Formula  Symmetry  Case  Functional  Result  expt.
Cs2YScTe4  P-3m1  -  vdW-DF3-opt2  electron effective mass 0.61 m_e  -
Co3Ni  P6_3/mmc  -  MEAM (force field)  volume 11.0 Å³/atom  -
RhSeSO8  Cm  pressure: 4 GPa  rev-vdW-DF2  lattice constant a 9.205 Å; lattice constant b 6.204 Å; lattice constant c 4.687 Å; density 4.330 g/cm³; mean distance to the nearest neighbour 1.620 Å; shortest distance from O to its first shell of neighbours 1.424 Å  -
B6P5As  Cm  -  M08-HX  calculated smallest direct gap 4.251 eV  -
Au2TiF6  P-31m  -  GGA-PBEsol  density 7.457 g/cm³; mean distance to the nearest neighbour 2.019 Å; lattice constant a 4.926 Å; lattice constant c 5.889 Å; mean distance from the Au site to its 6 nearest neighbours 2.506 Å  -
Mn4Fe4Ni  I4/mmm  -  MEAM (force field)  volume 11.9 Å³/atom  -
Fe3Pd3Pt2  Pmmm  cell parameters taken from Fe3Pd3Ni2  GGA-PBEsol  density of states within about 0.2 eV of the Fermi level 0.782 states/eV per atom; spin polarisation near the Fermi level -36.96 %; largest spin moment on one atom 3.023 μB; magnetocrystalline anisotropy (positive for an easy axis) 0.524 meV/atom; magnetocrystalline anisotropy per volume (positive for an easy axis) 6.719 MJ/m³; orbital moment of the most magnetic element 0.069 μB  -
ZrSi2  Cmcm  +2.25% [100] uniaxial strain  TPSS  volume 16.7 Å³/atom  unstrained ZrSi2 (Cmcm): volume 16.71 Å³/atom (diffraction)